Simulation summary

Compound, Space group, System, experiment, Theory, Remark, Result
Zr4ZnSnC2 (zirconium zinc tin carbide), No. 187, -, -, PET-OMat-S (machine-learned potential), -, elastic tensor component C44 51.66 GPa; isotropic Poisson ratio (VRH) 0.263; polycrystalline longitudinal elastic wave velocity vl 5.345 km/s; transverse elastic wave velocity in the polycrystal 3.033 km/s; Debye temperature ΘD from the average sound velocity 385.4 K
hexagonal HgO, -, -, -, DSH, -, computed min. direct gap 3.401 eV
Ti2RuGe2 (titanium ruthenium germanide), No. 127, -, -, DFT-PBEsol, -, density of states N(E) averaged over approximately EF ± 0.2 eV 0.642 states/eV per atom; G_VRH 92.44 GPa; Young's modulus (Voigt–Reuss–Hill average) 235.0 GPa; elastic tensor component C11 300.5 GPa; elastic tensor component C12 151.9 GPa; elastic tensor component C13 115.4 GPa
Hg3Zn2Te5, R3m, -, -, Stillinger-Weber (force field), -, elastic tensor component C44 13.73 GPa; isotropic Poisson ratio (VRH) 0.341; polycrystalline longitudinal elastic wave velocity vl 3.098 km/s; transverse elastic wave velocity in the polycrystal 1.521 km/s; Debye temperature ΘD from the average sound velocity 161.1 K
C4H4O2, No. 4, P = 0.5 GPa, -, r2SCAN+D3(BJ), doubtful: two programs disagree under rVV10, direction-averaged hole mass mh (harmonic mean) 2.947 mₑ
ordered GeS0.5Se1.5, No. 2, -, -, rev-vdW-DF2, -, heat of formation -0.16 eV per atom
TaMoRuCo5, Pmm2, -, -, DFT-r2SCAN, -, heat of formation 0.03 eV per atom
ScPd6Si2, P-62m, -, -, DFT-PBEsol, -, volume 14.6 A^3/atom
Hf4ZrSnN8 (hafnium zirconium tin nitride), No. 38, -1.2% axial strain in the [010] direction, -, DFT-HSE06, -, computed energy band gap 0.91 eV
Pb3Zn2STe4, R3m, -, -, DFT-PBEsol, -, volume 27.7 A^3/atom
Ag3Sn5, Cm, -, -, HISS, -, volume 24.0 A^3/atom
Hg3S5SeZn3, No. 1, -, -, DFT-r2SCAN, -, heat of formation -0.56 eV per atom
beta-AgBiSe2, -, -, volume 24.77 Å³/atom (diffraction), DFT-r2SCAN, -, volume 24.8 A^3/atom
AgInS2 (silver indium sulfide), No. 156, same cell size and shape as AgInSe2, -, DFT-PBEsol, -, average nearest-neighbor distance 2.515 angstrom; average of the 4 shortest interatomic distances from the S site 2.634 angstrom
TiAgPtAl intermetallic, No. 119, same cell size and shape as TiCoPtAl, -, DFT-r2SCAN, -, average nearest-neighbor distance 2.635 angstrom; average of the 12 shortest interatomic distances from the Ag site 2.683 angstrom
Ca3PbSn2O9 (calcium lead tin oxide), No. 164, -, -, DFT-r2SCAN, -, heat of formation -2.13 eV per atom